Calculated properties

[GFN1-xTB (tight binding)] γ-CuBr [F-43m], I substituting for Br, 1 in 16: calculated widest gap near the Fermi level = 2.202 eV, calculated gap between filled and empty levels = 2.202 eV; vs observed: undoped CuBr (F-43m): band gap 3.0 eV (approximate)
[PBE] Mg2CdZnO4 [P4mm], Sb_{Zn} defect, substituted fraction x = 1/4: calculated widest gap near the Fermi level = 0.843 eV, calculated gap between filled and empty levels = 0.000 eV
[HSE06] ScBiSb2Te6, neutral Te vacancy (site 4 of 6) in a sheet, 20-atom cell: calculated widest gap near the Fermi level = 0.478 eV, calculated gap between filled and empty levels = 0.329 eV
[HSE06] ordered WS1.5Se0.5 [Pmm2], Cr_{W} defect (site 3 of 4), substituted fraction x = 1/8: calculated widest gap near the Fermi level = 0.956 eV, calculated gap between filled and empty levels = 0.956 eV
[LDA] AlBN2 [P-4m2]: calculated widest gap near the Fermi level = 2.961 eV, calculated gap between filled and empty levels = 2.961 eV
[HSEsol] ordered Sb2Se1.5Te1.5, isolated sheet: calculated widest gap near the Fermi level = 0.925 eV, calculated gap between filled and empty levels = 0.925 eV
[TPSS] ordered Al0.25Ga0.75N [P3m1], neutral v_{Al} defect, 32-atom supercell: calculated widest gap near the Fermi level = 0.744 eV, calculated gap between filled and empty levels = 0.322 eV; vs observed: Al0.25Ga0.75N (alloy, P63mc): band gap 3.95 eV (film, 106 nm, 300 K, spectroscopic ellipsometry)
[PBEsol] 8H-ZnS [P63mc], P substituting for S (site 4 of 4), 4.17% P: calculated widest gap near the Fermi level = 1.637 eV, calculated gap between filled and empty levels = 0.000 eV; vs observed: undoped ZnS (8H, P63mc): band gap 3.83 eV
[HSE06] InGaAlN3 [P3m1]: calculated widest gap near the Fermi level = 1.886 eV, calculated gap between filled and empty levels = 1.886 eV
[HSE06@PBE] ordered Si0.25Ge0.75O2 [C2], neutral v_{O} defect (site 4 of 4), 24-atom supercell: calculated widest gap near the Fermi level = 5.544 eV, calculated gap between filled and empty levels = 5.544 eV
[HSE06@PBE] La2TaNbO8 [P2]: calculated widest gap near the Fermi level = 5.524 eV, calculated gap between filled and empty levels = 5.524 eV
[PBEsol] MgCdSSe [Pmm2]: calculated widest gap near the Fermi level = 1.583 eV, calculated gap between filled and empty levels = 1.583 eV
[TPSS] MgZn2O3 [P3m1]: calculated widest gap near the Fermi level = 1.411 eV, calculated gap between filled and empty levels = 1.411 eV; vs observed: MgZn2O3 (alloy, P63mc): band gap 3.99 eV (film, optical transmission)
[HSE06@PBE] Mg3CdZn2O6 [P1], neutral v_{O} defect (site 6 of 6), 24-atom supercell: calculated widest gap near the Fermi level = 2.659 eV, calculated gap between filled and empty levels = 2.659 eV
[PBE+D3(BJ)] TiSn2S6 [P-3m1], neutral S-on-Sn antisite, 36-atom cell (remark: doubtful: the cells may differ in a second way, such as a distortion that only some of them made, so their differences needn't come from the stated change): calculated widest gap near the Fermi level = 0.566 eV, calculated gap between filled and empty levels = 0.566 eV
[PBEsol] HfZr2TiO8 [I-4], neutral Ti-on-Zr antisite (8-fold site), 24-atom cell: calculated widest gap near the Fermi level = 2.394 eV, calculated gap between filled and empty levels = 2.394 eV
[HSE06@PBE] ordered Hf0.75Zr0.25O2 [I-42m], neutral v_{O} defect (next to 1 Hf and 1 Zr), 24-atom supercell: calculated widest gap near the Fermi level = 3.307 eV, calculated gap between filled and empty levels = 1.893 eV
[revPBE] ordered Ge1.5Si1.5N4 [Pm]: calculated widest gap near the Fermi level = 3.193 eV, calculated gap between filled and empty levels = 3.193 eV
[r2SCAN] LaGd3O6 [Pm]: calculated widest gap near the Fermi level = 4.100 eV, calculated gap between filled and empty levels = 4.100 eV
[PBE+D3(BJ)] ordered Ga0.5Al1.5O3 [R3]: calculated widest gap near the Fermi level = 4.804 eV, calculated gap between filled and empty levels = 4.804 eV; vs observed: Ga0.5Al1.5O3 (alloy, R-3c): band gap 7.88 eV (film, XPS energy-loss onset)
[r2SCAN] epsilon-molybdenum trioxide, N_{O} defect (site 2 of 3), substituted fraction x = 1/24: calculated widest gap near the Fermi level = 1.471 eV, calculated gap between filled and empty levels = 1.471 eV; vs observed: undoped MoO3 (Pnma): band gap 2.9 eV (direct)
[LDA] ordered GaSe0.75S0.25 [P3m1], Si_{Ga} defect (site 3 of 4), substituted fraction x = 1/16: calculated widest gap near the Fermi level = 0.525 eV, calculated gap between filled and empty levels = 0.000 eV
[r²SCAN+rVV10] Ba3SrMo4O16 [P1], F_{O} defect (site 16 of 16), substituted fraction x = 1/32: calculated widest gap near the Fermi level = 3.063 eV, calculated gap between filled and empty levels = 0.888 eV
[HSE06@PBE] GaAlO3 [P1], neutral v_{O} defect (site 3 of 6), 30-atom supercell: calculated widest gap near the Fermi level = 4.254 eV, calculated gap between filled and empty levels = 4.254 eV; vs observed: GaAlO3 (alloy, R-3c): band gap 6.45 eV (film, XPS energy-loss onset)
[r2SCAN] Mn6TeSe5 [R32], neutral v_{Se} defect (site 2 of 2), 24-atom supercell: calculated widest gap near the Fermi level = 0.902 eV, calculated gap between filled and empty levels = 0.000 eV
[HSE06@PBE] CuAu-ordered Ga0.5Al0.5As: calculated widest gap near the Fermi level = 1.765 eV, calculated gap between filled and empty levels = 1.765 eV
[r2SCAN] Ta3NbN4O4 [Cm], C substituting for N (next to 1 Nb and 1 Ta), 12.5% C: calculated widest gap near the Fermi level = 1.255 eV, calculated gap between filled and empty levels = 0.463 eV
[PW91+U] ordered Cd0.125Zn0.875S [P3m1]: calculated widest gap near the Fermi level = 1.765 eV, calculated gap between filled and empty levels = 1.765 eV
[rev-vdW-DF2] GeSb2Se2Te2 [R3m], Bi substituting for Ge, 1 in 4: calculated widest gap near the Fermi level = 0.226 eV, calculated gap between filled and empty levels = 0.000 eV
[PBEsol] Ge7Si5 [P3m1], In_{Si} defect (site 1 of 5), substituted fraction x = 1/15: calculated widest gap near the Fermi level = 0.263 eV, calculated gap between filled and empty levels = 0.000 eV
[PBE] ordered Sn0.5Si0.5C [P-4m2], B_{C} defect, substituted fraction x = 1/16 (remark: doubtful: the moment doesn't fit the electron count, so bands are partly filled on this k-mesh): calculated widest gap near the Fermi level = 0.660 eV, calculated gap between filled and empty levels = 0.000 eV
[PBE] orthorhombic tridymite (silica) [C2221]: calculated widest gap near the Fermi level = 6.296 eV, calculated gap between filled and empty levels = 6.296 eV; vs observed: SiO2 (phase not stated): band gap 9.0 eV (indirect)